compound; symmetry; method; remark; result; lab value
Mn2SiO4; Pnma; PBE0; -; enthalpy of formation -2.4 eV per atom; formation enthalpy = -413.5 kcal/mol, or -2.562 eV/atom (tephroite, 298 K)
MnGeAs2; I-42d; LAK; -; average volume per atom 25 Å³/atom; -
chromium(III) sulfate (Cr₂(SO₄)₃); R3̄; BLYP; -; enthalpy of formation -1.4 eV per atom; formation enthalpy = -695.7 kcal/mol (298 K)
BeBr2; Ibam; optB86b-vdW; -; computed bandgap 5.2 eV; -
Heusler Co2FeGe; Fm-3m; BEEF-vdW; -; magnetic moment per atom 1.5 μB per atom; saturation moment per atom = 1.525 μB (polycrystal, magnetometry)
D022 tantalum trialuminide; -; optB88-vdW; -; enthalpy of formation -0.3 eV per atom; formation enthalpy = -95.3 kJ/mol (298 K, Knudsen effusion mass spectrometry)
inverse spinel CuFe2O4; Imma; BLYP; -; magnetic moment per atom 0.1 μB per atom; CuFe2O4 (phase not stated): saturation moment per atom = 0.186 μB (0 K, annealed at 360 °C)
Fe₃Y; R3̄m; RPBE; -; "Y spin moment 0.38 μ_B; Fe spin moment 2.42 μ_B"; ordered moment = 1.77 μB (polycrystal, for Fe, 2 K, mean over Fe sites)
Bi7O5F11; C2; BEEF-vdW; it relaxed far from the starting structure; "lattice parameter a 13.758 Å; b 5.725 Å; unit-cell edge length c 9.401 Å; β angle 96.14 degrees"; a = 13.524, b = 5.529, c = 9.189 Å (293 K, powder X-ray diffraction, on the paper's own axes)
ZnCs₂Ge₃Se₈; P2₁2₁2₁; SCAN; -; enthalpy of formation -0.7 eV per atom; -
YbTe; Fm-3m; HSE; -; computed bandgap 1.4 eV; band gap = 1.75 eV (upper end of a quoted experimental range)
SnZrS₃; Pnma; r2SCAN+rVV10, harmonic; without LO-TO splitting; highest phonon wavenumber at q = 0 (without LO–TO splitting) 337 cm-1; highest zone-centre phonon = 331.5 cm⁻¹ (single crystal, 5 K, Raman)
B3 beryllium sulfide; -; revTPSS; -; enthalpy of formation -1.1 eV per atom; formation enthalpy = -238 kJ/mol (298 K)
A15 IrTi₃; Pm3̄n; revPBE; -; Ti spin moment 0.00 μ_B; -
RbSb; P2₁2₁2₁; PBE+D3; -; average volume per atom 42 Å³/atom; volume = 42.17 Å³/atom (diffraction)
trirutile cobalt tantalate; -; revPBE; -; computed direct gap Eg^dir 0.74 eV; optical gap = 3.22 eV (taking the gap as direct, at an unstated temperature, by diffuse reflectance, on a powder)
Tl3AsS4; Pnma; r2SCAN0; -; "lattice parameter a 9.048 Å; b 11.020 Å; unit-cell edge length c 9.218 Å"; a = 8.894, b = 10.855, c = 9.079 Å (diffraction, on the paper's own axes)
alpha-Zn₂BaAs₂; -; r2SCAN-L; -; "lattice parameter a 10.071 Å; b 4.267 Å; unit-cell edge length c 10.911 Å"; a = 10.01, b = 4.246, c = 10.91 Å (diffraction, on the paper's own axes)
iridarsenite (iridium diarsenide); -; PBE0; -; average volume per atom 17 Å³/atom; volume = 17.34 Å³/atom (diffraction)
FeB-type lanthanum monosilicide; -; B3LYP; -; magnetic moment per atom 0.0 μB per atom; -
Sn₃Lu₅; P6₃/mcm; MS2; -; average volume per atom 25 Å³/atom; -
gallium antimonide-I; -; SCAN; -; average volume per atom 29 Å³/atom; -
calcium gallate (CaGa₂O₄); Pna2₁; r2SCANh; -; high-frequency dielectric constant 3.16; -
cubic SrTiO3; Pm-3m; MACE-MPA-0 (a learned potential that was trained on PBE), at its own relaxed structure and not DFT's; -; enthalpy of formation -3.1 eV per atom; formation enthalpy = -398.9 kcal/mol
alpha-bismuth triborate; -; vdW-DF3-opt2; -; "C33 124 GPa; C44 17.9 GPa; C66 71.1 GPa"; -
ferroelectric lithium tantalate; -; AM05; -; computed bandgap 3.8 eV; band gap = 4.53 eV (powder, diffuse reflectance)
helvite (Mn₄Be₃Si₃O₁₂S); -; HSE06+D3; D3 may have made this false; computed direct gap Eg^dir 4.81 eV; -
CeTe3; Cmcm; rev-vdW-DF2; -; "longitudinal wave velocity vl 3.19 km s⁻¹; transverse speed of sound 1.78 km s⁻¹; Debye temperature θD 181 K"; -
thulium nickel borocarbide (TmNi₂B₂C); I4/mmm; vdW-DF-cx; -; "lattice parameter a 3.465 Å; unit-cell edge length c 10.462 Å"; a = 3.487, c = 10.586 Å (295 K, neutron diffraction)
fcc cesium; -; PBE+D3; -; lattice parameter a 7.619 Å; -
KTA (potassium titanyl arsenate); -; r2SCANh; -; enthalpy of formation -2.4 eV per atom; -
L12 Pd₃La; -; r²SCAN; -; lattice parameter a 4.213 Å; a = 4.233 Å (ordered Cu3Au type)